Computed values

| compound | symmetry | case | functional | remark | result | expt. |
|---|---|---|---|---|---|---|
| B1 indium mononitride | - | - | PBEsol | - | bulk modulus 173 GPa | bulk modulus = 170 GPa |
| molybdenum rhenium sulfide (MoReS4) | P-6m2, No. 187 | - | rev-vdW-DF2 | - | density of states within about 0.2 eV of the Fermi level 0.619 states/eV per atom | - |
| lead hafnium tin oxide (Pb2HfSnO6) | P4/mmm, No. 123 | - | MACE-MPA-0 (machine-learned potential) | - | lowest optical phonon at the zone centre (negative if imaginary) -139.4 cm⁻¹ | - |
| indium monobismuthide (InBi) | F-43m, No. 216 | - | WC | - | volume 38.5 Å³/atom | InBi (P4/nmm): volume = 29.88 Å³/atom (diffraction) |
| Fe3Co4PtPd4 | Pmm2 | - | PBEsol | - | volume 12.7 Å³/atom | - |
| strontium barium hafnium oxide (SrBaHf2O6) | Fm-3m, No. 225 | - | PBE0 | - | calculated band gap 5.99 eV | - |
| WReSe3Te | P3m1, No. 156 | - | PBE+D3(BJ) | - | elastic constant C33 67.08 GPa; elastic constant C44 22.40 GPa; Poisson's ratio (Hill average) 0.213 | - |
| rubidium zirconium tungsten chloride (Rb2ZrWCl6) | P-3m1, No. 164 | - | MACE-MPA-0 (machine-learned potential) | doubtful: it relaxed to a cell whose proportions differ from the given one's by over 8%; without LO-TO splitting | highest zone-center phonon 259 cm-1 | - |
| tetragonal rutile vanadium(IV) oxide | - | biaxially strained by +2.4% in the (001) plane | BLYP | - | density of states within about 0.2 eV of the Fermi level 0.550 states/eV per atom; spin polarisation near the Fermi level 79.99 %; largest spin moment on one atom 0.804 μB | - |
| tungsten vanadium carbide (WVC2) | Pmm2, No. 25 | - | r2SCAN | - | density of states within about 0.2 eV of the Fermi level 0.716 states/eV per atom; mean Fermi velocity 3.018 10⁵ m/s | - |
| Ge2SiC | P3m1, No. 156 | biaxially strained by +1.5% in the (0001) plane | PBE | doubtful | density of states within about 0.2 eV of the Fermi level 0.119 states/eV per atom | - |
| tellurium (Te) | P3221, No. 154 | 4 GPa | PBEsol | - | density 7.285 g/cm³; mean distance to the nearest neighbour 2.908 Å; shortest distance from Te to another atom 2.908 Å | Te (hexagonal-rhombohedral, metallic, P3121) at ambient pressure: density = 6.24 g/cm³ |
| rhombohedral perovskite lanthanum gallium oxide | - | biaxially strained by -1.2% in the (0001) plane | PBE | - | strain normal to the (0001) plane 0.802 % | - |
| indium gallium aluminum oxide (InGaAl2O6) | R3, No. 146 | -3.6% biaxial strain in (0001), no Poisson relaxation | PBE+D3(BJ) | - | electron effective mass 0.35 m_e | - |
| CuPt-ordered In0.5Al0.5P | R3m, No. 160 | biaxially strained by -3% in the (0001) plane | PBE | - | lowest optical phonon at the zone centre (negative if imaginary) 75.04 cm⁻¹ | - |
| CuCd2Zn3O6 | P3m1 | - | PBE | - | density 5.849 g/cm³; mean distance to the nearest neighbour 2.030 Å; lattice constant a 3.378 Å; lattice constant c 16.68 Å; mean distance from the Cu site to its 4 nearest neighbours 2.012 Å | - |